1. thallium bismuth sulfide TlBiS2 in R-3m, -3.6% [11-20] uniaxial strain: r²SCAN mean atomic volume 26.9 Å³/atom; vs expt.: unstrained TlBiS2 (R-3m): volume 26.59 Å³/atom (295 K, diffraction)
2. chromium manganese zinc carbide Cr3Mn3Zn2C2 in P-4m2: r²SCAN+rVV10 (remark: doubtful) total energy with respect to the P4mm-ordered phase 14.07 meV/atom
3. ruthenium nickel germanide RuNiGe2 in P21, pressurized to 4 GPa: GGA-PBE DOS(EF) 0.149 states/eV per atom
4. hafnium titanium nickel silicide HfTi2NiSi4 in Pm: GGA-PBEsol minimum distance from Ti to its nearest neighbors 2.511 Å, longest Ti–X distance (X = first-shell neighbor) 2.950 Å
5. VSe2 in P-3m1: LDA (remark: not the ground state) minimum optical phonon frequency ω_min at the Γ point (imaginary modes negative) 150.7 cm-1
6. Pt2Si in P-62m, +2.4% biaxial strain in the (0001) plane, other dimensions held: GGA-PBEsol density of states within about 0.2 eV of the Fermi energy 0.191 states/eV per atom, strain energy 22.59 meV/atom, average in-plane normal stress (+ tensile, − compressive) 9.413 GPa
7. WNbCN in R3m: GGA-PBE crystal density 11.52 g/cm^3, mean nearest-neighbour distance 2.159 Å, lattice parameter a 3.147 Å, lattice constant c 15.27 Å, avg. NN distance at the W site (6 neighbors) 2.217 Å
8. Al4As3P in Pmm2: r²SCAN electron effective mass 0.31 m_0
9. Pt2SSe in P-6m2: GGA-PBEsol minimum optical phonon frequency ω_min at the Γ point (imaginary modes negative) 39.53 cm-1
10. hafnium zirconium molybdenum nitride HfZrMo4N6 in R3: PET-OMat-S (machine-learned potential) elastic stiffness c44 203.3 GPa
11. 10H-SZn, biaxially strained by -1.6% in the (0001) plane: r²SCAN theoretical energy gap 2.76 eV; vs expt.: unstrained SZn (zincblende, F-43m): band gap 3.68 eV (300 K)
12. AsGa2InP2 in P3m1, pressurized to 2 GPa: rev-vdW-DF2 theoretical energy gap 0.00 eV
13. stannite-type Cu2GeHgS4, biaxially strained by +1.5% in the (001) plane: r²SCAN strain energy 2.268 meV/atom, average in-plane normal stress (+ tensile, − compressive) 1.207 GPa
14. sodium germanide NaGe2 in P-3m1: WC bulk modulus 32 GPa
15. zinc blende CdSe, +1% strain along the [110] axis, no transverse cell relaxation: LDA mean nearest-neighbour distance 2.613 Å, minimum distance from Se to its nearest neighbors 2.613 Å, longest Se–X distance (X = first-shell neighbor) 2.615 Å
16. InGa3B4O12 in R32, -2.4% biaxial strain in the (0001) plane: GGA-PBE lattice parameter a 9.293 Å, lattice constant c 7.618 Å, crystal density 4.890 g/cm^3, mean nearest-neighbour distance 1.501 Å, minimum distance from O to its nearest neighbors 1.357 Å, longest O–X distance (X = first-shell neighbor) 1.379 Å
17. scandium indium nitride Sc4InN5 in C2/m: SevenNet-l3i5+D3(BJ) (machine-learned potential) minimum optical phonon frequency ω_min at the Γ point (imaginary modes negative) 136.3 cm-1
18. tetragonal perovskite O3RuSr in I4/mcm, biaxially strained by +1% in the (001) plane: GGA-PBEsol net magnetization 0.31 μB per atom; vs expt.: O3RuSr (Pnma): net moment 0.324 μB/atom (roughly, extrapolated to 0 K, by SQUID magnetometry, on a single crystal)
19. Ta-W-Cu compound TaWCu6 in P4/mmm: PET-OMat-S (machine-learned potential) elastic stiffness c11 283.8 GPa, elastic stiffness c12 31.41 GPa, elastic stiffness c13 129.7 GPa, elastic stiffness c33 294.1 GPa, elastic stiffness c44 76.76 GPa
20. indium gallium antimonide In3Ga2Sb5 in R3m, biaxially strained by -1% in the (0001) plane: MACE-MPA-0 (machine-learned potential) strain energy 1.951 meV/atom, average in-plane normal stress (+ tensile, − compressive) -0.940 GPa
21. lead zirconium oxide PbZrO3 in Amm2, biaxially strained by +1% in the (001) plane: LDA theoretical energy gap 2.50 eV
22. barium calcium zirconium oxide Ba2CaZr3O9 in P-3m1: r²SCAN (remark: doubtful) harmonic average of the effective mass of holes over crystal directions 1.281 m_0
23. ZnGeN2 in R3m: HSEsol theoretical direct gap Eg,dir 0.479 eV; vs expt.: ZnGeN2 (Pna21): band gap 3.2 eV (powder, diffuse reflectance at room temperature)
24. MgSnO2 in P4mm: HSE06@PBE theoretical direct gap Eg,dir 2.274 eV